{"formula": "NbVO4", "sg": "I41md", "xc": "r2SCAN+U+rVV10", "E_f [eV/atom]": -2.8}
{"formula": "LiSrBi", "sg": "Pnma", "xc": "optB88-vdW", "E_f [eV/atom]": -0.9}
{"formula": "MoO3", "sg": "Pmc21", "experiment": "MoO3 (Pnma): formation enthalpy -745.3 kJ/mol (298 K, Kubaschewski thermochemical tables)", "xc": "r2SCAN+rVV10", "E_f [eV/atom]": -2.1}
{"formula": "Nb2GaC MAX phase", "sg": "P63/mmc", "xc": "r2SCAN", "E_f [eV/atom]": -0.6}
{"formula": "monoclinic Cr5Ho13Sb6O42", "sg": "No. 12", "xc": "r2SCAN+U", "E_f [eV/atom]": -3.1}
{"formula": "tetragonal V4CdO9", "sg": "No. 85", "xc": "r2SCAN+U", "E_f [eV/atom]": -2.3}
{"formula": "hexagonal AlGaY", "sg": "No. 194", "xc": "PBEsol", "E_f [eV/atom]": -0.6}
{"formula": "triclinic La3CI6", "sg": "No. 2", "xc": "r2SCANh", "E_f [eV/atom]": -1.6}
{"formula": "ScHfSiAs", "sg": "R3m", "xc": "r2SCAN", "E_f [eV/atom]": -1.0}
{"formula": "tetragonal NbCrMnO6", "sg": "No. 102", "xc": "r2SCAN+U", "E_f [eV/atom]": -2.4}
{"formula": "tetragonal In2GeTe", "sg": "No. 122", "xc": "HSE06+D3", "E_f [eV/atom]": -0.1}
{"formula": "hexagonal Mo2MgN3", "sg": "No. 194", "xc": "r2SCAN", "E_f [eV/atom]": -0.8}
{"formula": "Al3Ge", "sg": "Pmma", "case": "no spin", "xc": "r2SCAN", "E_f [eV/atom]": 0.0}
{"formula": "orthorhombic TiSF", "sg": "No. 59", "xc": "r2SCAN+rVV10", "E_f [eV/atom]": -2.4}
{"formula": "Hf2Mo3Si", "sg": "R-3m", "xc": "r2SCAN", "E_f [eV/atom]": -0.3}
{"formula": "monoclinic Y2O4", "sg": "No. 12", "xc": "r2SCAN+rVV10", "E_f [eV/atom]": -3.3}